Computed values

At the DFT-PBEsol level, tetragonal CuAlSiSe4 (No. 82) (remark: doubtful) shows a hole mass (harmonic mean over directions) of 0.424 m_e. At the DFT-PBEsol level, triclinic GaPSSe3 (No. 1) shows a volume of 25 Å³ per atom. Measurements on Mg0.5Zn0.5O (alloy, P63mc) find a band gap of 4.5 eV (film). According to DFT-HSE06, tetragonal ordered Mg0.5Zn0.5O (No. 129) (under 1.5 GPa) has a calculated band gap of 3.8 eV. At the MS-B86bl level, orthorhombic BaCaSnBi (No. 47) shows a formation energy of -0.6 eV per atom. At the PBEsol+D3 level, InAlBP3 (Cm) (+2.4% uniaxial strain along [010], other dimensions held) shows a calculated band gap of 0.5 eV. At the SevenNet-0 (machine-learned potential) level, trigonal InAl4BSb6 (No. 156) shows an elastic constant C44 of 8.23 GPa, a Poisson's ratio (Hill average) of 0.384, a Vickers hardness (empirical estimate) of 1.825 GPa, a longitudinal speed of sound in a polycrystal of 3.733 km/s, a transverse speed of sound in a polycrystal of 1.621 km/s and an elastic Debye temperature of 177.4 K. At the optB86b-vdW level, orthorhombic Sc4As3S (No. 65) shows a density of states within about 0.2 eV of the Fermi level of 0.248 states/eV per atom. According to DFT-r2SCAN, trigonal KAgTiF6 (No. 149) (constrained to the KAgZrF6 lattice) (remark: without LO-TO splitting) has a highest zone-center phonon frequency of 579 cm⁻¹.